{"compound": "sodium strontium vanadium fluoride NaSrVF₆", "space_group": "P312, trigonal", "system": "neutral Srᵢ center, calculated in a cell of 27 atoms", "method": "r2SCAN+D3(BJ)-ATM", "net spin moment of the cell [μB]": 8, "largest spin moment on one atom [μB]": 2.202}
{"compound": "half-Heusler TiPtGe", "system": "W_{Ti} center, sublattice concentration 1/8", "method": "r2SCAN+D3(BJ)-ATM", "net spin moment of the cell [μB]": 1.99, "largest spin moment on one atom [μB]": 0.984}
{"compound": "β-mercury tetraborate", "system": "neutral V_{O} center (site 1 of 4), calculated in a cell of 48 atoms", "method": "MS0", "remark": "doubtful", "net spin moment of the cell [μB]": 0.129, "largest spin moment on one atom [μB]": 0.077}
{"compound": "KCrC4H4O10", "space_group": "C2/m", "system": "neutral Cr interstitial, 40-atom cell", "method": "PBEsol", "net spin moment of the cell [μB]": 8, "largest spin moment on one atom [μB]": 2.771}
{"compound": "iron zinc tin oxide FeZnSn₂O₆", "space_group": "R3, rhombohedral", "system": "Ga_{Fe} center, sublattice concentration 1/4", "method": "HSE12", "net spin moment of the cell [μB]": 12, "largest spin moment on one atom [μB]": 3.571}
{"compound": "LiLaC₂N₄", "space_group": "P2₁/m, monoclinic", "system": "Cd_{Li} center, sublattice concentration 1/4", "method": "PBEsol", "remark": "doubtful", "net spin moment of the cell [μB]": 0.106, "largest spin moment on one atom [μB]": 0.010}
{"compound": "L10 NiPt", "space_group": "P4/mmm, tetragonal", "lab value": "Ni0.5Pt0.5 (alloy, Fm-3m): ordered moment 0.28 μB (for Ni, magnetic diffuse neutron scattering)", "method": "PBEsol", "net spin moment of the cell [μB]": 15.88, "largest spin moment on one atom [μB]": 0.684}
{"compound": "half-Heusler NbCoGe", "system": "neutral Coᵢ center, calculated in a cell of 48 atoms", "method": "r²SCAN", "remark": "doubtful: the moment doesn't fit the electron count, so bands are partly filled on this k-mesh", "net spin moment of the cell [μB]": 2.556, "largest spin moment on one atom [μB]": 1.590}
{"compound": "A15 Mo3Sn", "space_group": "Pm-3n", "system": "Mn substituting for Mo, 1 in 24", "method": "PBEsol", "remark": "doubtful", "net spin moment of the cell [μB]": 1.802}
{"compound": "potassium biselenite", "space_group": "P-1, triclinic", "system": "N_{O} center (next to 1 H and 1 Se), sublattice concentration 1/12", "method": "r2SCAN+D3(BJ)-ATM", "net spin moment of the cell [μB]": 1, "largest spin moment on one atom [μB]": 0.599}
{"compound": "magnesium indium bromide MgInBr₃", "space_group": "Pnma, orthorhombic", "system": "neutral In_{Mg} center, calculated in a cell of 40 atoms", "method": "LDA", "remark": "doubtful", "net spin moment of the cell [μB]": 0.317, "largest spin moment on one atom [μB]": 0.114}
{"compound": "Ag₂Bi₂O₂SSe", "space_group": "P4mm, tetragonal", "system": "P_{Se} center, sublattice concentration 1/4", "method": "rVV10", "remark": "doubtful", "net spin moment of the cell [μB]": 0.333, "largest spin moment on one atom [μB]": 0.119}